HSE predicts that Rb2TeBr3Cl3 [Cm, monoclinic] has a formation energy of -1.2 eV/atom.

SevenNet-l3i5+D3(BJ) (machine-learned potential) gives Ruddlesden-Popper Ba2ZrO4 [I4/mmm] (-4.5% biaxial strain in the (001) plane) an energy relative to the unstrained cell of 58.22 meV/atom and a mean in-plane stress, positive in tension of -13.45 GPa.

HSE predicts that CaAg2S2 [P-3m1, trigonal] has a calculated band gap of 2.0 eV.

GGA-PBEsol predicts that CdZn6S7 [R3m, rhombohedral] has a static dielectric constant of 9.

SCAN gives TiCu2Ga [Fm-3m] (on the lattice of TiCu2Al) a density of states within about 0.2 eV of the Fermi level of 0.378 states/eV per atom and a mean Fermi velocity of 5.528 10⁵ m/s.

MACE-MPA-0 (machine-learned potential) predicts that PdPtNi2GeSi [P4mm, tetragonal] (-0.8% axial strain in the [110] direction) has a lowest optical phonon at the zone centre (negative if imaginary) of 82.34 cm⁻¹.

HSE predicts that Ba2CaMgN8 [C2, monoclinic] has a calculated band gap of 0.0 eV.

DD-RSH-CAM predicts that RbNaPtF6 [P312, trigonal] has a calculated band gap of 10.3 eV.

PET-MAD-S 1.6+D3(BJ) (machine-learned potential) gives indium nitride [F-43m, cubic] a mean lattice thermal conductivity at 300 K of 112.1 W/(m K) and a mean lattice thermal conductivity at 300 K with a single isotope of each element of 113.3 W/(m K). In the lab, InN (P63mc) shows a thermal conductivity of 120 W/(m K) (295 K).

r²SCAN predicts that ordered Mg0.5Zn0.5O [P-4m2, tetragonal] (P = 1.5 GPa) has a change in volume of -1.052 %.

PET-OMAD-S (machine-learned potential) predicts that B2NP [P3m1, trigonal] (+1% isotropic strain within the (10-10) plane) (remark: without LO-TO splitting) has a highest zone-center phonon of 938 cm-1.

r²SCAN predicts that BaLaZn2Ga2 [P-3m1, trigonal] has a formation energy of -0.5 eV/atom.

WC gives FeAl2Si [P63/mmc] a volume of 13 Å³/atom.

r²SCAN predicts that MgCu2Zn4 [I4/mmm] has a volume of 14 Å³/atom.

PET-OMat-S (machine-learned potential) gives La3CoSn [Pm-3m, cubic] a formation energy of -0.4 eV/atom.

HSE06+D3 predicts that nitrogen [C222_1, orthorhombic] (P = 1 GPa) (remark: doubtful: two programs disagree under rVV10) has a lattice constant a of 3.882 Å, a lattice constant c of 6.324 Å, a shortest distance from N to its first shell of neighbours of 1.102 Å, a longest distance from N to its first shell of neighbours of 1.102 Å and a change in volume of -13.96 %.

LDA predicts that Mg2OS [I-42d, tetragonal] has a volume of 16 Å³/atom.

r²SCAN gives Ta2Co [I4/mcm, tetragonal] (-1% isotropic strain within the (001) plane) a strain normal to the (001) plane of 0.767 %.

r2SCAN+D3(BJ)-ATM predicts that Rb3NaLiI5 [Imm2, orthorhombic] (remark: doubtful) has a hole mass (harmonic mean over directions) of 1.014 m_e.

HSE predicts that Mg3CdO4 [Cmmm] has a calculated smallest direct gap of 4.237 eV.

rVV10 predicts that SnPt2S4Se2 [P3m1, trigonal] (-3% axial strain in the [1-100] direction) has a volume of 21 Å³/atom.

HSE predicts that Au2Ge2BiSb [Pm, monoclinic] (+0.5% axial strain in the [001] direction) (remark: doubtful: it relaxed to a cell whose proportions differ from the given one's by over 8%) has a volume of 23 Å³/atom.

optB88-vdW predicts that AgCu2Ga [P-6m2, hexagonal] (lattice fixed to that of AgCu2Al) has a density of states within about 0.2 eV of the Fermi level of 0.214 states/eV per atom and a mean Fermi velocity of 10.13 10⁵ m/s.

MACE-MPA-0 (machine-learned potential) predicts that Li3EuBi2S6 [C2/m, monoclinic] has a lowest optical phonon at the zone centre (negative if imaginary) of 46.62 cm⁻¹.

GGA-PBEsol gives TiRhAs [F-43m] a formation energy of -0.9 eV/atom.

HSE predicts that Pd5Cd [P2/m] has a volume of 16 Å³/atom.

r²SCAN predicts that HgTaPd [P4/nmm] (remark: without LO-TO splitting) has a highest zone-center phonon of 202 cm-1.

HSE gives CrIn4 [Im-3m] a formation energy of 0.3 eV/atom.

HSE predicts that MnHfF6 [R-3] has a lowest optical phonon at the zone centre (negative if imaginary) of 27.43 cm⁻¹.

GGA-PBEsol predicts that Mg2Cd3S2Te3 [Imm2, orthorhombic] has a hole mass (harmonic mean over directions) of 0.490 m_e, a shear modulus (Hill average) of 14.41 GPa, a Young's modulus (Hill average) of 39.05 GPa, a Poisson's ratio (Hill average) of 0.355 and a longitudinal speed of sound in a polycrystal of 3.695 km/s.

HISS predicts that Sc3In2GaN6 [P3m1] has a calculated smallest direct gap of 3.021 eV and a hole mass (harmonic mean over directions) of 0.690 m_e.

r²SCAN predicts that Cu2GaAlO4 [Pmma, orthorhombic] has a formation energy of -1.9 eV/atom.